* MgS (magnesium monosulfide) [No. 160]: HSE06 theoretical smallest direct gap 4.525 eV
* CsKLi4AsP [Pmm2]: HSE06 theoretical smallest direct gap 1.322 eV
* MgBe2SeS2 [Cc], -2.4% uniaxial strain along [001]: LDA theoretical smallest direct gap 2.807 eV
* BeCd2O3 [Imm2]: r2SCAN+rVV10 theoretical smallest direct gap 0.885 eV
* Al2InSb3 [No. 119]: DD-r2SCANH theoretical smallest direct gap 1.522 eV
* BeZnS2 [I-42d]: DD-r2SCANH theoretical smallest direct gap 4.619 eV
* KAsF6 [R-3]: PBEsol theoretical smallest direct gap 5.322 eV
* Ba2Br2FH [No. 115]: HSE06 theoretical smallest direct gap 4.925 eV, hole effective mass (harmonic mean over directions) 1.716 mₑ
* InS3Sb [No. 12], (100) in-plane biaxial strain of +1%: DD-RSH-CAM theoretical smallest direct gap 1.924 eV
* La2O3 [R-3c]: PBEsol theoretical smallest direct gap 3.992 eV; vs observed: La2O3 (C-form, Ia-3): optical gap = 5.6 eV (film, onset of strong absorption, UV absorption edge)
* CaLaPTe [No. 160], with the lattice vectors of CaLaAsTe: MVS theoretical smallest direct gap 2.032 eV
* TeO2 (tellurium(IV) oxide) [No. 135]: HSE06+D3(BJ) theoretical smallest direct gap 4.775 eV; vs observed: TeO2 (alpha-TeO2 (paratellurite), P41212): smallest direct gap = 3.79 eV (powder, diffuse reflectance spectroscopy)
* AsB4P2Sb [No. 25], 5 GPa: HSE06 theoretical smallest direct gap 1.421 eV
* CdSTe4Zn4 [No. 82], with the lattice vectors of MgZn4STe4: HSE06 theoretical smallest direct gap 2.121 eV
* Be3Cd5S8 [No. 160]: HSE12s+SOC theoretical smallest direct gap 2.677 eV
* Cs4F5Tl [No. 79]: DD-PBE0 theoretical smallest direct gap 7.830 eV
* Mg3O4Zn [No. 65], (001) biaxial strain, ε_∥ = +2%, ε_⊥ = 0: SCAN+rVV10 theoretical smallest direct gap 3.954 eV
* GaLiSSe [No. 24], (001) in-plane biaxial strain of -0.75%: HSE06 theoretical smallest direct gap 3.683 eV, elastic strain energy 0.353 meV/atom, direction-averaged in-plane stress σ_ip (positive for tension) -0.353 GPa
* CsLaSeTe [No. 160]: HSE06 theoretical smallest direct gap 2.879 eV
* GeO8SrV2 [No. 147]: CAM-B3LYP+SOC theoretical smallest direct gap 8.089 eV
* SiS2 (silicon(IV) sulfide) [No. 58]: HISS theoretical smallest direct gap 2.539 eV
* GaVO4 (gallium orthovanadate) [No. 82]: HSE06 theoretical smallest direct gap 5.467 eV
* K2PdSe2 [Immm], on the lattice of K2PdS2: HSE06@PBE theoretical smallest direct gap 2.496 eV
* NbRb3SeTe3 [No. 160], (0001) in-plane biaxial strain of +2.4%: GLLB-SC theoretical smallest direct gap 2.337 eV
* HfS2Se2Sn [No. 8], -1.5% strain applied along the [001] axis: HSE06+D3(BJ) theoretical smallest direct gap 1.076 eV, elastic strain energy 1.714 meV/atom, tension-positive uniaxial stress -1.593 GPa
* AlGa2InSb4 [No. 38]: B3LYP theoretical smallest direct gap 1.034 eV
* Cl6GeK2 [No. 87], [100], [001] shear strain component = +1.5%: PBEsol theoretical smallest direct gap 1.996 eV
* BeO4Zn3 [No. 121], 7.5 GPa: r2SCAN+D3(BJ)-ATM theoretical smallest direct gap 2.266 eV
* Mg6O7Zn [No. 139], (110) in-plane biaxial strain of +2.4%: mBJ theoretical smallest direct gap 5.541 eV
* In2PSb [Pmn21]: mBJ theoretical smallest direct gap 0.221 eV
* SnCdS2 [C2], on the lattice of SnHgS2: HSE06 theoretical smallest direct gap 1.711 eV
* In2AlSb3 [P3m1]: SG4 theoretical smallest direct gap 0.188 eV